According to LDA, a two-dimensional crystal of W2MoS5Se in Cm, no. 8 (1 layer) (remark: doubtful) has an electron affinity of 4.08 eV. At the PBE+D3 level, a MgCd2Zn2Te5(010) slab in Imm2, no. 44 (4.5 Å film) shows an electron affinity of 2.90 eV. According to r²SCAN, a two-dimensional crystal of MoSSe in P-3m1, no. 164 (3 layers) (remark: doubtful) has an electron affinity of 3.92 eV. At the GGA-PBEsol level, a zinc blende copper monochloride(110) slab in F-43m, no. 216 (11.2 Å film) shows an electron affinity of 3.94 eV. According to r²SCAN, a Ca2ZnN2(110) slab in I4/mmm, no. 139 (10.0 Å film) has an electron affinity of 2.41 eV. According to LDA, a two-dimensional crystal of alpha-germanium(II) selenide in Pnma, no. 62 (1 layer) has an electron affinity of 3.71 eV. In experiments on GeSe (Pnma), the electron affinity is 4.27 eV (ionisation energy less the band gap). According to BLYP, the (0001) surface of GaAlO3 in R-3 (17.7 Å film) has an electron affinity of 2.57 eV. According to r2SCAN+rVV10, the (100) surface of Li3PS4 in I-42m (11.1 Å film) has an electron affinity of 3.35 eV. According to LDA, a Ge2STe(010) slab in Cm, no. 8 (8.0 Å film) has an electron affinity of 4.24 eV. According to LDA, a two-dimensional crystal of WMo2S3Se3 in Cm, no. 8 (1 layer) (remark: doubtful) has an electron affinity of 4.02 eV. According to PBE+D3(BJ), a two-dimensional crystal of CeZrO2S2 in R3m, no. 160 (1 layer) (remark: doubtful) has an electron affinity of 5.88 eV. According to HSE03, a sheet of MnBiSbTe4 in R3m (2 layers) has an electron affinity of 3.90 eV. At the GGA-PBEsol level, a Cs3BrI2(100) slab in Cmmm, no. 65 (15.7 Å film) shows an electron affinity of 1.44 eV. According to rev-vdW-DF2, a sheet of HfZrSe4 in C2/m (1 layer) has an electron affinity of 5.29 eV. According to HSE06@PBE, the (100) surface of CdZn2S2Se in I-4m2 (9.9 Å film) has an electron affinity of 3.77 eV. According to r²SCAN, a two-dimensional crystal of TiSn4S10 has an electron affinity of 5.84 eV. At the GGA-PBEsol level, a zirconium(IV) selenide(100) slab in Pca21, no. 29 (10.0 Å film) shows an electron affinity of 3.31 eV. In the lab, ZrSe2 (P-3m1) shows an electron affinity of 5.02 eV ((001) face, photoemission threshold minus known band gap). According to GGA-PBEsol, a (0001)-cut slab of trisilicon tetranitride (about 7 Å thick, with As for the outermost N) has an electron affinity of 4.18 eV. At the HSE06@PBE level, a two-dimensional crystal of InGaSe2 in Cm, no. 8 (2 layers) shows an electron affinity of 4.10 eV. At the PBE+D3(BJ) level, a NaBaBi(10-10) slab in P-62m, no. 189 (14.8 Å film) shows an electron affinity of 2.29 eV. According to GGA-PBE, a Mg2CdZnO4(11-20) slab in P3m1, no. 156 (5.0 Å film) has an electron affinity of 3.88 eV. At the LDA level, a Ge3Si(100) slab in C2/m, no. 12 (19.5 Å film, hydrogen-capped) shows an electron affinity of 3.94 eV. At the PBE+D3(BJ) level, a two-dimensional crystal of rhombohedral diantimony tritelluride in R-3m, no. 166 (2 layers) shows an electron affinity of 4.25 eV. At the LDA level, a two-dimensional crystal of BiSbSe3 in R3m, no. 160 (1 layer) shows an electron affinity of 5.00 eV.